First-principles data

According to DFT-r2SCAN, Sr$_4$Cu$_2$O$_7$ (P2$_1$/c) has a shear modulus of 61 GPa and an elastic modulus (E) of 153 GPa.

At the DFT-r2SCAN level, Zn as a dilute alloying solute in ZnTi$_{15}$N$_{16}$ (Im$\bar{3}$m) shows a dopant solution energy of 1.08 eV, a dopant ΔH$_{sol}$ at saturation of 1.08 eV, a ΔV per solute atom of 0.8 Å³ and a binding energy of the impurity-vacancy pair of -0.11 eV.

At the G0W0 from r2SCAN (with r2SCAN's spin-orbit coupling added) level, Sr3Sc2O6 (I4/mmm) shows a calculated direct QP gap (G₀W₀+SOC) of 4.67 eV and a calculated minimum direct gap minus fundamental gap from G0W0 with spin-orbit coupling of 0.00 eV.

At the DFT-r2SCAN level, the (11-20) surface of Fe3AlSi2 (P-3m1) (no spin) shows a work function of 4.81 eV.

At the DFT-HSE06 level, Cd$_2$ZnO$_3$ (Imm2) shows a calculated E$_g$ of 1.26 eV.

At the r2SCAN+rVV10 level, Ag$_2$SnTeSe$_2$ (Cmc2$_1$) shows a calculated E$_g$ of 0.24 eV.

According to r2SCAN+rVV10, Li$_2$CdCl$_4$ (Imma) has a mass per unit volume of 3.02 g/cc, a formation energy ΔE$_{cp}$ relative to the most competing phases of 5 meV per atom and an E$_{coh}$ of 3.23 eV atom⁻¹.

According to DFT-r2SCAN, CoSn$_3$ (Cmce) has a mass per unit volume of 8.16 g/cc, a formation energy ΔE$_{cp}$ relative to the most competing phases of 91 meV per atom, an E$_{coh}$ of 3.54 eV atom⁻¹ and a density of states at the Fermi level of 0.33 per eV per atom.

At the DFT-r2SCAN level, LiCu$_2$SbS$_4$ (I$\bar{4}$2m) shows a volume per atom of 20.1 Å3/atom.

At the rev-vdW-DF2 level, MgGa$_2$Se$_4$ (R$\bar{3}$m) shows a calculated E$_g$ of 0.15 eV. Experimentally, MgGa2Se4 (R-3m) has a band gap of 2.2 eV (290 K, optical absorption).

At the r2SCAN+U level, the LaSm$_3$Fe$_4$O$_{12}$(010) surface (Pm) shows a γ$_{surf}$ of 1.40 J m⁻².

According to r2SCAN+rVV10, Rb$_2$TeSe$_4$ (C2/m) has a volume per atom of 31.9 Å3/atom.

At the DFT-r2SCAN level, Li$_6$Pt$_2$Cu (P6/mmm) shows a net spin moment of 0.00 Bohr magnetons per atom.

At the DFT-r2SCAN level, Heusler Ni$_2$HfAl (Fm$\bar{3}$m) shows a volume per atom of 13.8 Å3/atom.

At the r2SCAN+rVV10 level, the SbTeS$_2$(011) surface (P1) (remark: a learned potential puts a cut that couldn't be used 0.09 J/m² lower) shows an electron affinity E$_{ea}$ calculated with a semilocal XC functional of 4.21 eV and an ionisation potential from a semi-local functional of 4.94 eV.

At the DFT-r2SCAN level, the CaZn$_2$Al$_2$(112) surface (I4/mmm) shows a γ$_{surf}$ of 1.02 J m⁻².

According to DFT-r2SCAN, CuAlSnSe$_4$ (I$\bar{4}$) has a volume per atom of 25.2 Å3/atom.

According to DFT-r2SCAN, Sr3Ru2O7 (I4/mmm) has a shear modulus of 81 GPa and an elastic modulus (E) of 207 GPa.

According to r2SCAN+rVV10, the (001) surface of Pb5Te7 (C2/m) (remark: perhaps lowered by a distortion) has a γ$_{surf}$ of 0.19 J m⁻².

At the DFT-r2SCAN level, interstitial P in inverse spinel MgGa2O4 (Imma) shows a partial atomic volume of a single added P atom of 28.6 Å³ and a net spin moment change of the simulation cell after inserting one phosphorus atom of 0.00 μB.

At the DFT-r2SCAN level, Pd$_5$GeBi (P4/mmm) shows a shear modulus of 39 GPa and an elastic modulus (E) of 107 GPa.

At the r2SCAN+rVV10 level, the (10-14) surface of Lu2AsTe (R-3m) shows a γ$_{surf}$ of 0.82 J m⁻².

At the DFT-PBEsol level, Ni$_3$In$_2$Se$_2$ (R$\bar{3}$m) shows a bulk modulus B of 88 GPa.

At the r2SCAN+rVV10 level, Mg$_2$HgS$_3$ (Cmc2$_1$) shows a bulk modulus B of 61 GPa.

At the DFT-PBEsol level, Hf$_2$CuSi$_4$ (Cmcm) shows a heat of formation of -0.61 eV atom⁻¹.

At the DFT-HSE06 level, ZnGeO$_3$ ilmenite shows a calculated E$_g$ of 4.42 eV.

At the HSE06 (on a learned potential's structures, which DFT didn't relax again where its forces were small, with any size correction from that potential's own relaxations, and in HSE06's lattice) level, SnV4O12 (P2/c) (ion: Cu, by: interstitial, directions: 1) shows a HSE06 diffusion barrier for interstitial copper along the most favourable path of 0.993 eV.

According to band alignment in G0W0 (on r2SCAN's bands), the (110) surface of hawleyite (CdS) has a G0W0 ionization potential of 7.18 eV and an E$_{vac}$ − E$_{CBM}$ (G0W0, most stable face) of 4.85 eV. When CdS (P63mc) is measured, the electron affinity is 432 kJ/mol, or 4.48 eV (300 K). When CdS (phase not stated) is measured, the ionisation energy is 6.7 eV (single crystal, (110) face, 1x1 surface).

According to HSEsol, AgMg$_2$GaTe$_4$ (I$\bar{4}$2m) has a calculated E$_g$ of 2.13 eV.

According to DFT-HSE06, Cs$_6$K$_3$AlSb$_4$ (P6$_3$/mmc) has a calculated E$_g$ of 1.42 eV.

At the HSE06 with spin-orbit coupling where it matters, at 300 K level, scheelite SrWO$_4$ (I4$_1$/a) shows a m*$_{DOS}$,e (HSE06) of 3.68 m_0.

According to r2SCANh, Ca8Ge7SbO24 (P-1) has a calculated E$_g$ of 0.00 eV.